Simulation summary

r2SCAN gives CuPt2 (C2/c) a ρ of 17.68 g/cm^3, a mean nearest-neighbor separation of 2.700 Å, a lattice parameter along the a axis of 4.699 Å, a lattice parameter b of 8.199 Å, a c of 4.688 Å and an angle between the a and c axes of the conventional cell of 109.3 °.
HSE06+D3 gives FHO (P212121) (at 1 GPa) a calculated band gap Eg of 6.44 eV.
PBEsol gives BaHg4In4Sr3 (Pm) (cell parameters taken from BaSr3Zn4In4) an average DOS within approximately ±0.4 eV of the Fermi level of 0.476 states/eV per atom.
vdW-DF-cx gives ordered GaAs0.8Sb0.2 (R3m) (at 1.5 GPa) a calculated band gap Eg of 0.00 eV.
PET-OMat-S (machine-learned potential) predicts that CdHg2STe3Zn (Amm2) (ε_biax = -0.8% in the (001) plane) (remark: without LO-TO splitting) has a highest optical phonon frequency at Γ of 214 1/cm.
BLYP gives Ti6N2O (P-31m) an average DOS within approximately ±0.2 eV of the Fermi level of 0.889 states/eV per atom.
PBEsol gives CCa2 (Fm-3m) a calculated direct gap Eg,dir of 0.164 eV.
OFR2 predicts that SrNi2As2 (I4/mmm) (-1.5% biaxial strain in the (100) plane) has an average DOS within approximately ±0.2 eV of the Fermi level of 0.601 states/eV per atom, an E_strain of 4.231 meV/atom and an average in-plane stress (σxx + σyy)/2 (tensile > 0) of -2.326 GPa.
HSE06 gives RuTiV2 (F-43m) (at 6 GPa) a calculated band gap Eg of 0.00 eV.
HSE06 gives Ga2Ge2Mg (I4/mmm) a heat of formation of 0.15 eV/atom.
HISS+SOC predicts that Mg2Y (Fd-3m) has an average DOS within approximately ±0.2 eV of the Fermi level of 0.676 states/eV per atom.
rev-vdW-DF2 predicts that N2RbV (Fd-3m) has a G_VRH of 37.34 GPa, an E_VRH of 100.3 GPa, an elastic stiffness c11 of 137.6 GPa, an elastic stiffness c12 of 91.75 GPa, an elastic stiffness c44 of 51.79 GPa and a ν_VRH of 0.344.
r2SCAN predicts that N2OZr2 (I4/mmm) (remark: without LO-TO splitting) has a highest optical phonon frequency at Γ of 760 1/cm.
When unstrained BAs (F-43m) is measured, the refractive index is 3.04 (at 908 nm, Fabry-Perot interference). G0W0+BSE gives cubic BAs (F-43m) (+2% uniaxial strain along [001]) an index of refraction at 589 nm (excitons included) of 3.390.
PBEsol gives La4O4Pb3Sn (I4mm) a highest phonon frequency at q = 0 for the cell used in the calculation of 497.1 1/cm and a LaSnO–LaPbO mixing energy (P4/nmm endmembers as reference) of 1.730 meV/atom.
WC gives NO3Sr2Ta (Cmcm) (remark: doubtful: it includes the strain energy of another functional's geometry) a heat of formation of -2.79 eV/atom.